Simulation summary

With GGA-PBEsol, we obtain for orthorhombic CrB (001) (film 8.7 angstroms in thickness) (remark: doubtful) a ⟨dNN⟩ of 1.932 angstrom, a film thickness (nucleus to nucleus) of 7.251 angstrom and a shortest nearest-neighbor distance of 1.742 angstrom.

Calculations on Ti2N2S [Cmc21] with GGA-PBE yield a static k value of 15.

Calculations on rocksalt SiC (001) [Fm-3m] (film 4.1 angstroms in thickness) with non-SCC DFTB (tight binding) yield a surface formation energy of 1.0 J/m2. In experiments on SiC (hexagonal, P63mc), the mean surface energy is 3 J/m².

With DFT-LDA, we obtain for TaAsO5 [P4/nmm] an electron effective mass of 0.66 m₀.

With PET-OMat-S (machine-learned potential), we obtain for a neutral Zn vacancy in ordered Cd0.5Zn0.5Se [R3m] (28-atom supercell, referenced to the pure elements) a defect formation energy of 3.2 eV.

Calculations on ordered In0.5Ga0.5S0.5Se0.5 [P63mc] with DFT-LDA yield a formation energy from the elements of -0.6 eV per atom.

With revPBE, we obtain for Fe6AsP2 [P-6] a net magnetization of 1.0 Bohr magnetons per atom.

Calculations on a sheet of SnBiSbTe4 [R3m] (2 layers) with HSEsol (remark: doubtful) yield an electron affinity χ of 4.5 eV.

Calculations on Bi substituting for Sb in pyrargyrite (Ag3SbS3) (1-in-4 replacement) with SevenNet-l3i5+D3(BJ) (machine-learned potential) yield a ΔE_sub of -0.1 eV.

With GGA-PBEsol, we obtain for a neutral N vacancy (next to 2 In and 4 Y) in YScIn2N4 [P4/mmm] (32-atom supercell) (remark: doubtful) a DOS within ~0.4 eV of EF of 0.093 states/eV per atom.

Calculations on Mn2GaB [Pmn21] with GGA-PBEsol yield a net magnetization of 1.0 Bohr magnetons per atom.

With PBE+D3(BJ), we obtain for ordered Bi2S1.5Te1.5 [P-1] a computed ε(lowest unoccupied) − ε(highest occupied) of 0.180 eV.

With HSEsol, we obtain for neutral Sc on the Al site (site 2 of 2) in ScGa3Al2N6 [P3m1] (36-atom supercell) a computed maximum bandgap in the neighbourhood of the Fermi energy of 3.915 eV and a computed ε(lowest unoccupied) − ε(highest occupied) of 3.915 eV.

Calculations on Ti4C3N [Pm-3m] with PET-OMAD-S (machine-learned potential) yield an average volume per atom of 10 Å³/atom.

Calculations on neutral Ni on the Ge site (next to 4 Hf, 4 Ni and 1 Pd) in HfPdNi2Ge2 [P4mm] (24-atom supercell, referenced to the pure elements) with MACE-MPA-0 (machine-learned potential) yield a defect formation energy of 0.6 eV.

With GGA-PBEsol, we obtain for Hf3TiO8 [I-42m] (remark: doubtful) a computed energy band gap of 3.4 eV.

With GFN1-xTB (tight binding), we obtain for γ-CuI [F-43m] an average volume per atom of 30 Å³/atom. Experiment gives CuI (F-43m) a volume of 29.08 Å³/atom (diffraction).

With GGA-PBE, we obtain for N substituting for O (2-fold site) in LaCu2InO4 [C2/m] (ε_biaxial = +2%, strain plane (001) in the ordered-cell basis, N doping level 6.25%) a total magnetization of the cell of 1 μ_B and a largest local spin magnetic moment μ_spin of 0.316 μ_B.

With PBE+D3(BJ), we obtain for a two-dimensional (2D) nanosheet of ordered InSe0.5S0.5 [R3m] (1 monolayer) (remark: doubtful) an electron affinity χ of 4.6 eV.

With r2SCAN+rVV10, we obtain for NiAg3Cu4 [Cm] a net magnetization of 0.0 Bohr magnetons per atom.

With DFT-LDA, we obtain for a neutral native As interstitial in ordered Ga0.75Al0.25P0.25As0.75 [Amm2] (32-atom supercell) (remark: doubtful) a total magnetization of the cell of 0.333 μ_B and a largest local spin magnetic moment μ_spin of 0.096 μ_B.

With MACE-MPA-0+D3(BJ) (machine-learned potential), we obtain for Al6As3Sb2P [Cm] a formation energy from the elements of -0.3 eV per atom.

With GGA-PBEsol, we obtain for ordered Sn0.5Si0.5O2 (110) [C2221] (film 15.3 angstroms in thickness) an electron affinity χ of 5.8 eV.

Calculations on a neutral Fe-on-Co antisite (14-fold site) in Fe2Co3 [I4/mmm] (25-atom cell) with rSCAN yield a DOS within ~0.4 eV of EF of 0.467 states/eV per atom, a spin polarisation in the vicinity of the Fermi level of -41.81 %, a total magnetization of the cell of 56.75 μ_B and a largest local spin magnetic moment μ_spin of 2.968 μ_B.